Simulation summary

Calculations on Al4Se3S (P3m1) with PBE+D3(BJ) yield an elastic constant C13 of 9.63 GPa, an elastic constant C33 of 35.63 GPa and an elastic constant C44 of 8.92 GPa.
Calculations on ScTaS2 (P-3m1, No. 164) with DFT (PBE) yield an elastic constant C13 of 98.87 GPa, an elastic constant C33 of 277.6 GPa, an elastic constant C44 of 142.6 GPa, a ν (Hill average) of 0.251, a polycrystalline longitudinal sound velocity of 5.890 km/s and a polycrystalline shear wave velocity of 3.396 km/s.
Calculations on ZrTaN2 (P-3m1) with DFT (PBE) yield an elastic constant C13 of 140.5 GPa, an elastic constant C33 of 604.2 GPa, an elastic constant C44 of 167.3 GPa, a ν (Hill average) of 0.225, a polycrystalline longitudinal sound velocity of 6.882 km/s and a polycrystalline shear wave velocity of 4.101 km/s.
Calculations on YGa2 (P6/mmm, No. 191) with DFT (PBEsol) yield an elastic constant C13 of 45.48 GPa, an elastic constant C44 of 62.57 GPa, a ν (Hill average) of 0.208, a polycrystalline longitudinal sound velocity of 5.057 km/s, a polycrystalline shear wave velocity of 3.070 km/s and a Debye temperature from elastic wave velocities of 370.7 K.
In the lab, Se (P3121) shows a C13 of 20.2 GPa (single crystal), a C33 of 74.1 GPa (hexagonal, single crystal, 300 K), a C44 of 18.3 GPa (single crystal) and a Poisson's ratio of 0.27 (from measured elastic constants, ultrasonic). With r2SCAN+D3(BJ)-ATM, we obtain for Se (P3121) (remark: doubtful: it relaxed to a cell whose proportions differ from the given one's by over 8%) an elastic constant C13 of 18.52 GPa, an elastic constant C33 of 87.17 GPa, an elastic constant C44 of 19.88 GPa and a ν (Hill average) of 0.267.
With DFT-LDA, we obtain for ScGe2SbS5 (P3m1) an elastic constant C13 of 30.14 GPa, an elastic constant C33 of 85.75 GPa and an elastic constant C44 of 34.05 GPa.
Calculations on ScTaO4 (I-4m2, No. 119) with DFT-LDA yield an elastic constant C13 of 132.0 GPa, an elastic constant C33 of 196.8 GPa, an elastic constant C44 of 31.34 GPa, a ν (Hill average) of 0.363, a polycrystalline longitudinal sound velocity of 6.484 km/s and a polycrystalline shear wave velocity of 3.005 km/s.
Experiment gives PtSe2 (layered, P-3m1) a C33 of 31.8 GPa (film, low-frequency Raman and coherent phonon spectroscopy). With vdW-DF-C09, we obtain for 1T-PtSe2 (in the PtS2 lattice) (remark: doubtful: it relaxed to a cell whose proportions differ from the given one's by over 8%) an elastic constant C13 of 159.5 GPa, an elastic constant C33 of 191.9 GPa, an elastic constant C44 of 123.7 GPa and a ν (Hill average) of 0.348.
With DFT (PBEsol), we obtain for MgZn2S2Se (P3m1) an elastic constant C13 of 41.54 GPa, an elastic constant C33 of 118.0 GPa, an elastic constant C44 of 18.93 GPa, a ν (Hill average) of 0.335, a polycrystalline longitudinal sound velocity of 5.062 km/s and a polycrystalline shear wave velocity of 2.519 km/s.
With DFT (PBE), we obtain for VB2 (P6/mmm, No. 191) (in the TaB2 lattice) an elastic constant C13 of 38.65 GPa, an elastic constant C33 of 212.8 GPa, an elastic constant C44 of 106.2 GPa, a ν (Hill average) of 0.124, a polycrystalline longitudinal sound velocity of 8.636 km/s and a polycrystalline shear wave velocity of 5.659 km/s.
With PBE+D3(BJ), we obtain for BiSbSe2Te (R3m, No. 160) an elastic constant C13 of 26.32 GPa, an elastic constant C33 of 47.80 GPa and an elastic constant C44 of 33.15 GPa.
Calculations on B2NP (P3m1, No. 156) with DFT-LDA yield an elastic constant C13 of 57.72 GPa, an elastic constant C33 of 684.1 GPa and an elastic constant C44 of 177.4 GPa.